First-principles data

With r2SCAN, we obtain for Ca6FNSn2 (Fm-3m) a volume per atom of 23 Å^3/atom.

With r2SCAN+rVV10, we obtain for P2SrZn2 (P-3m1) a volume per atom of 20 Å^3/atom.

Calculations on HfTi2 (P6/mmm) with r2SCAN yield a volume per atom of 19 Å^3/atom.

Calculations on HfCu2 (Imma) with r2SCAN yield a volume per atom of 15 Å^3/atom.

With r2SCAN, we obtain for Ni3Ti5 (P4/mmm) a volume per atom of 14 Å^3/atom.

Calculations on CuIn2PS2 (I-4m2) with HSE06 yield a volume per atom of 23 Å^3/atom.

With r2SCAN, we obtain for Ga4In2O9 (P-3c1) a volume per atom of 11 Å^3/atom.

Calculations on Pt2Ta (Immm) with r2SCAN yield a volume per atom of 16 Å^3/atom. When Pt2Ta (Cmcm) is measured, the volume is 15.90 Å³/atom (diffraction).

Calculations on BaF8Sc2 (C2/m) with r2SCAN yield a volume per atom of 12 Å^3/atom.

With r2SCAN, we obtain for CaCo3O12V4 (Im-3) a volume per atom of 10 Å^3/atom.

Calculations on CuMg2Zr (I4/mmm) with r2SCAN yield a volume per atom of 19 Å^3/atom.

Calculations on L12 AlFe3 with r2SCAN yield a volume per atom of 12 Å^3/atom.

Calculations on CuS3Y4 (Cmmm) with HSE06 yield a volume per atom of 21 Å^3/atom.

Calculations on MgCu2 (Cmcm) with r2SCAN+rVV10 yield a volume per atom of 14 Å^3/atom. In experiments on MgCu2 (Fd-3m), the volume is 14.42 Å³/atom (diffraction).

With HSE06+D3, we obtain for I2Zr (R3m) a volume per atom of 28 Å^3/atom. Measurements on I2Zr (P21/m) find a volume of 31.61 Å³/atom (diffraction).

Calculations on Li2Mg2Si5O13 (P-1) with r2SCAN yield a volume per atom of 11 Å^3/atom.

Calculations on Ba4BiInO8 (Cmmm) with HSE06 yield a volume per atom of 17 Å^3/atom.

Calculations on AlHfZn (Imma) with PBEsol yield a volume per atom of 16 Å^3/atom.

Calculations on GaO5SrTa (C2/c) with HSE06 yield a volume per atom of 14 Å^3/atom.

Calculations on HgSe4Zn3 (Pmn21) with r2SCAN+rVV10 yield a volume per atom of 24 Å^3/atom.

Calculations on As4Ca5P4 (C2/m) with r2SCAN+rVV10 yield a volume per atom of 24 Å^3/atom.

With r2SCAN, we obtain for Y4Ti3O12 (P-1) a volume per atom of 12 Å^3/atom.

Calculations on Se4Sn3 (R-3m) with HSE06+D3 yield a volume per atom of 25 Å^3/atom.

With PBEsol, we obtain for La4Bi3Te (I4/mmm) a volume per atom of 35 Å^3/atom.

With r2SCAN, we obtain for CuGaGeLa (Cmcm) a volume per atom of 20 Å^3/atom.

With PBEsol, we obtain for Co4P4Sc3 (Immm) a volume per atom of 13 Å^3/atom.

Calculations on pyrite-type GeO2 with r2SCAN+rVV10 yield a volume per atom of 9 Å^3/atom. As measured, GeO2 (P42/mnm) has a volume of 9.22 Å³/atom (diffraction).

Calculations on BaF8In2 (C2/m) with r2SCAN yield a volume per atom of 13 Å^3/atom.

Calculations on CuLa4 (C2/m) with r2SCAN yield a volume per atom of 33 Å^3/atom.

With revTPSS, we obtain for InY2 (P63/mmc) a volume per atom of 28 Å^3/atom. In the lab, it shows a volume of 28.26 Å³/atom (diffraction).

With r2SCAN, we obtain for AuGe2LaRu (P4/nmm) a volume per atom of 20 Å^3/atom.

With optB86b-vdW, we obtain for Ag2C2CaO6 (R-3) a volume per atom of 13 Å^3/atom.